First-principles data

Crystal & Space group & Case & Method & Remark & Result & experiment \\
\hline
SiO2 & C2221 & P = 2 GPa & DD-r²SCANH & - & calculated electronic band gap 10.42 eV & SiO2 (phase not stated) at ambient pressure: band gap 9.0 eV (indirect) \\
YNi4Sn & Cmmm & - & OFR2 & - & E_f -0.40 eV per atom & - \\
MgYZn2Pb & I-4m2 & - & HSE06 & - & calculated electronic band gap 0.00 eV & - \\
CuGeBi & F-43m & - & LDA & - & E_f 0.22 eV per atom & - \\
Ca2AuO2Br & R-3m & biaxial ε_∥ = -4.5%, (0001) plane & PBEsol & - & static ε_r 8.6 & - \\
Al2BiSbTe4 & P2/m & - & BEEF-vdW & - & E_f -0.06 eV per atom & - \\
Ba2CoGa & R3m & - & vdW-DF-cx & doubtful & average Fermi velocity 2.308 10⁵ m/s & - \\
B4AlPSb4 & R3m & - & PBEsol & - & lowest q = 0 optical phonon frequency ν_opt (minus sign if imaginary) 36.78 cm-1 & - \\
MnIr8 & I4/mmm & - & PBEsol & - & K_0 356 GPa & - \\
BaCu3O4 & Cmmm & - & LDA & - & magnetization M 0.00 μB per atom & - \\
Ba5Au2O8 & I4/mmm & - & r²SCAN+rVV10 & - & hole effective mass m_h* harmonically averaged over directions 1.849 m0 & - \\
Cr2Ni & Fmmm & - & r²SCAN+rVV10 & - & mean atomic volume 10.9 A^3/atom & - \\
ScZr2MgN & P4/mmm & biaxial ε_∥ = +0.8%, (001) plane & HISS & - & electronic DOS in a window of about ±0.2 eV centered on the Fermi energy 0.364 states/eV per atom; strain energy per atom 2.233 meV atom⁻¹; average in-plane stress (tensile positive) 2.360 GPa & - \\
Li3N & Pm-3m & - & HSE06 & - & mean atomic volume 14.2 A^3/atom & Li3N (P6/mmm): volume 11.36 Å³/atom (diffraction) \\
In4SbBi3 & P-43m & - & PBEsol & - & mean atomic volume 37.1 A^3/atom & - \\
TaSe2H & R3m & - & r²SCAN+D3(BJ) & - & CBM effective mass 0.57 m0 & - \\
Ta2Ru & I4/mmm & - & r2SCAN & - & K_0 252 GPa & - \\
ordered LaI2.5Br0.5 & Amm2 & - & HSE06+D3(BJ) & - & hole effective mass m_h* harmonically averaged over directions 0.586 m0; G_H 14.36 GPa; Hill-averaged Young's modulus 36.04 GPa; maximum phonon frequency at Γ (simulation cell) 160.9 cm-1; formation energy referenced to the Cmcm phases of LaI3 and LaBr3 4.938 meV atom⁻¹; Voigt-Reuss-Hill Poisson ratio ν_VRH 0.255 & - \\
LuBi2O4Cl & P4/mmm & - & PBEsol & without LO-TO splitting & ω_max(Γ) 543 cm-1 & - \\
hcp Cu & - & - & r2SCAN & - & ρ_0λ within the basal plane 6.609 10⁻¹⁶ Ω m²; ρ × λ parallel to the c axis 6.739 10⁻¹⁶ Ω m² & - \\
Sn3PbCl4I4 & P1 & - & r²SCAN+rVV10 & - & maximum phonon frequency at Γ (simulation cell) 219.7 cm-1; formation energy referenced to the C2/m phases of PbClI and SnClI 0.743 meV atom⁻¹ & - \\
FeCoNi4 & Pmm2 & - & r2SCAN & - & electronic DOS in a window of about ±0.4 eV centered on the Fermi energy 0.818 states/eV per atom; spin polarisation near the Fermi level -65.61 %; maximum local spin moment 3.021 μ_B & - \\
Cs2NaFeCl6 double perovskite & Fm-3m & shear strain of +1.5% between the [001] and [110] directions & HSE06 & - & average distance from each atom to its closest neighbor 2.698 Å; smallest first-neighbour distance of cesium 3.675 Å; distance from Cs to its farthest first-shell neighbor 3.727 Å & - \\
TiAgZn2 & Fm-3m & lattice fixed to that of ZrAgZn2 & PBEsol & - & lowest q = 0 optical phonon frequency ν_opt (minus sign if imaginary) 118.5 cm-1 & - \\